First-principles data

r2SCAN+rVV10 gives tetragonal Cu2MgSnTe4 [I-42m] a lattice thermal conductivity along the a axis at room temperature from the Boltzmann transport equation with r2SCAN of 6.46 W/(m K), a lattice thermal cond. κ_latt ∥ b (T = 300 K, r2SCAN, Boltzmann eq.) of 6.46 W/(m K), a c-axis phonon thermal conductivity κph at room temperature (Boltzmann transport equation, r²SCAN meta-GGA) of 5.08 W/(m K), a phonon MFP at 50% of cumulative κL at room temperature from the Boltzmann transport equation with r2SCAN of 109.2 nm, a directionally averaged lattice thermal conductivity κl at room temperature for a monoisotopic composition (Peierls–Boltzmann equation, r2SCAN) of 6.11 W/(m K) and a four-phonon scattering rate of heat-carrying phonons normalized to their total rate at room temperature (Boltzmann equation, r2SCAN functional) of 17.9 %. In the lab, ZnSnAsP (alloy, I-42d) shows a thermal conductivity of 2.3 W/(m K) (300 K, flash thermal diffusivity). r2SCAN+rVV10 gives orthorhombic ZnSnAsP [I2_12_12_1] a lattice thermal conductivity along the a axis at room temperature from the Boltzmann transport equation with r2SCAN of 24.44 W/(m K), a lattice thermal cond. κ_latt ∥ b (T = 300 K, r2SCAN, Boltzmann eq.) of 25.98 W/(m K), a c-axis phonon thermal conductivity κph at room temperature (Boltzmann transport equation, r²SCAN meta-GGA) of 23.39 W/(m K), a phonon MFP at 50% of cumulative κL at room temperature from the Boltzmann transport equation with r2SCAN of 719.7 nm, a directionally averaged lattice thermal conductivity κl at room temperature for a monoisotopic composition (Peierls–Boltzmann equation, r2SCAN) of 25.46 W/(m K) and a four-phonon scattering rate of heat-carrying phonons normalized to their total rate at room temperature (Boltzmann equation, r2SCAN functional) of 12.0 %. r²SCAN gives monoclinic Sr2ZnMoO6 [P2_1/c] a lattice thermal conductivity along the a axis at room temperature from the Boltzmann transport equation with r2SCAN of 2.33 W/(m K), a lattice thermal cond. κ_latt ∥ b (T = 300 K, r2SCAN, Boltzmann eq.) of 2.36 W/(m K), a c-axis phonon thermal conductivity κph at room temperature (Boltzmann transport equation, r²SCAN meta-GGA) of 2.29 W/(m K), a phonon MFP at 50% of cumulative κL at room temperature from the Boltzmann transport equation with r2SCAN of 5.3 nm, a directionally averaged lattice thermal conductivity κl at room temperature for a monoisotopic composition (Peierls–Boltzmann equation, r2SCAN) of 2.30 W/(m K) and a four-phonon scattering rate of heat-carrying phonons normalized to their total rate at room temperature (Boltzmann equation, r2SCAN functional) of 13.9 %. r²SCAN gives monoclinic MgHg2Te3 [Cc] a lattice thermal conductivity along the a axis at room temperature from the Boltzmann transport equation with r2SCAN of 0.53 W/(m K), a lattice thermal cond. κ_latt ∥ b (T = 300 K, r2SCAN, Boltzmann eq.) of 0.51 W/(m K), a c-axis phonon thermal conductivity κph at room temperature (Boltzmann transport equation, r²SCAN meta-GGA) of 0.60 W/(m K), a phonon MFP at 50% of cumulative κL at room temperature from the Boltzmann transport equation with r2SCAN of 43.5 nm, a directionally averaged lattice thermal conductivity κl at room temperature for a monoisotopic composition (Peierls–Boltzmann equation, r2SCAN) of 0.54 W/(m K) and a four-phonon scattering rate of heat-carrying phonons normalized to their total rate at room temperature (Boltzmann equation, r2SCAN functional) of 32.0 %.